Simulation summary

crystal, space group, system, theory, remark, result, experiment
rock-salt hafnium(III) nitride, "Fm-3m, no. 225", "neutral nitrogen interstitial (N_i), 32-atom cell", r²SCAN, -, density of states within about 0.4 eV of the Fermi energy 0.277 states/eV per atom, -
L10 MnGa, "P4/mmm, no. 123", -, GGA-PBEsol, -, density of states within about 0.4 eV of the Fermi energy 0.520 states/eV per atom; spin polarisation of the electronic states near the Fermi level -30.41 %; highest spin moment of any atom 2.426 Bohr magnetons, -
InN (indium mononitride), -, -, CHGNet 0.3.0 (machine-learned potential), -, volume 16.1 Å³ per atom, volume = 15.39 Å³/atom (diffraction)
InSbSTe2, R3m, "Bi substituting for Te (6-fold site), 1 in 14", LDA, doubtful, theoretical widest gap in the density of states around E_F 0.211 eV, -
monoclinic LuScGe2O7, "C2, no. 5", -, GGA-PBEsol, -, volume 12.9 Å³ per atom, -
fergusonite YNbO4, C2/c, "(110) surface, 14.4 Å film", HSE06@PBE, -, electron affinity χ 1.18 eV, -
TaPbS2, P63/mmc, -, GGA-PBEsol, doubtful, density of states within about 0.4 eV of the Fermi energy 0.310 states/eV per atom, -
tetragonal RhCd2, "P4/mmm, no. 123", "palladium-on-rhodium substitution (PdRh), under -0.8% of biaxial strain in the (001) plane, 25% Pd", r²SCAN+rVV10, -, density of states within about 0.4 eV of the Fermi energy 0.291 states/eV per atom, -
orthorhombic Ba2SrTi3O9, "Amm2, no. 38", "neutral titanium vacancy (VTi) (site 1 of 3), 30-atom cell, from the pure elements", GGA-PBE, doubtful: it includes the strain energy of another functional's geometry, defect formation enthalpy ΔH_f 14.39 eV, -
tetragonal NaGaS2, "I-42d, no. 122", -, HSE06@PBE, -, theoretical energy gap 3.62 eV, -
monoclinic ZrTaS2Se2, "Pm, no. 6", "freestanding sheet, 3 layers", rev-vdW-DF2, doubtful, work function Φ 5.37 eV, -
trigonal InGaSbAs(11-20) slab, "P3m1, no. 156", 6.4 Å film, MACE-MPA-0 (machine-learned potential), -, surface formation energy 0.30 J/m2, -
AgCuZn2, P4/mmm, "(110) surface, 8.5 Å film", GGA-PBE, doubtful, density of states within about 0.2 eV of the Fermi energy 0.334 states/eV per atom, -
orthorhombic TiRuSi(001) slab, "Pnma, no. 62", 14.5 Å film, r²SCAN, -, density of states within about 0.2 eV of the Fermi energy 0.744 states/eV per atom, -
monoclinic Ge6SeTe5, "Cm, no. 8", "neutral germanium vacancy (VGe) (site 2 of 6), 36-atom cell, from the pure elements", r²SCAN, -, defect formation enthalpy ΔH_f 0.44 eV, -
tetragonal V2H (divanadium hydride), "I41/amd, no. 141", "nitrogen-on-hydrogen substitution (N_H), 25% N", LAK, -, density of states within about 0.4 eV of the Fermi energy 0.467 states/eV per atom, -